K2Li(NH2)3 (P42/m): theory against experiment

Volume: calculated: DFT (r2SCAN) 11.38 Å³/atom | measured: 11.52 Å³/atom (diffraction)